Computed values

Rh2O3(II)-type In<sub>2</sub>O<sub>3</sub> was studied in HSE06, where its calculated band gap E<sub>g</sub> equals 2.5 eV. Measurements on In2O3 (Ia-3) find an optical gap of 3.7 eV (roughly, the onset of strong absorption, above a weak onset, at an unstated temperature).
Within GW (G₀W₀@HSE06), InAl3AsSb3 (Cm) is found to have a calculated band gap E<sub>g</sub> of 1.3 eV.
intermetallic CaBi<sub>2</sub> (Cmcm) was studied in PBEsol, where its calculated band gap E<sub>g</sub> equals 0.0 eV. In the lab, it shows a band gap of 0 eV (a metal, no gap).
Within HSE06, Fe2Al3Ga (C2) (+0.5% biaxial strain in the (001) plane) is found to have a calculated band gap E<sub>g</sub> of 0.7 eV.